Computed values

When Magnéli phase O₉V₅ is calculated with vdW-DF-cx, the lattice constant a is 5.445 Å, the lattice constant b is 6.990 Å, the lattice constant c is 8.326 Å, the cell angle α is 69.15 degrees, the cell angle β is 75.23 degrees and the cell angle γ is 70.87 degrees. Experimentally, O9V5 (P-1) has a = 5.47 Å (four-circle X-ray diffraction, on the paper's own axes).
We ran GGA-PBEsol on rhombohedral H₃InO₃ (R3̄) and found that its lattice constant a is 11.227 Å and its lattice constant c is 6.812 Å.
We ran r²SCAN+D4 on rock-salt SnTe (Fm-3m) and found that its lattice constant a is 6.339 Å. Measurements on it find a = 6.29 Å (β, cubic).
We ran r²SCAN on γ-AlLiO₂ and found that its lattice constant a is 5.161 Å and its lattice constant c is 6.244 Å. Measurements on it find a = 5.17, c = 6.261 Å (tetragonal).
We ran revPBE+D3 on sulvanite Cu3NbSe4 (P-43m) and found that its lattice constant a is 5.506 Å. As measured, it has a = 5.655 Å (powder XRD).
When LaRu4P12 (Im-3) is calculated with vdW-DF-cx, the lattice constant a is 8.058 Å. In the lab, it shows a = 8.06 Å (powder).
We ran BLYP on tetragonal AsH₆NO₄ (I4̄2d) and found that its lattice constant a is 7.577 Å and its lattice constant c is 8.739 Å. In the lab, AsH6NO4 (I-42d) shows a = 7.694, c = 7.718 Å (tetragonal, paraelectric).
We ran GGA-PBEsol on cubic Nb₃Sn and found that its lattice constant a is 5.259 Å. Experimentally, Nb3Sn (Pm-3n) has a = 5.3 Å (powder, Debye-Scherrer X-ray diffraction).
When orthorhombic BH₄Li is calculated with vdW-DF2, the lattice constant a is 6.864 Å, the lattice constant b is 4.505 Å and the lattice constant c is 6.782 Å.
When cubic I₄Si (Pa3̄) is calculated with optB88-vdW, the lattice constant a is 11.864 Å. Experiment gives it a = 12.01 Å (cubic).
We ran MS2 on pyrite-type OsTe₂ and found that its lattice constant a is 6.374 Å. Experimentally, it has a = 6.369 Å (pyrite).
We ran HSEsol on Sr2Bi2O5 (Pnma) and found that its lattice constant a is 14.230 Å, its lattice constant b is 6.112 Å and its lattice constant c is 7.589 Å. When it is measured, a = 14.293, b = 6.172, c = 7.651 Å (XRD, on the paper's own axes).